First-principles data

Crystal & Space group & observed & Method & Mean atomic volume [Å³/atom] \\
\hline
NiSn & P6_3/mmc & volume = 18.18 Å³/atom (diffraction) & DFT (PBEsol) & 16.8 \\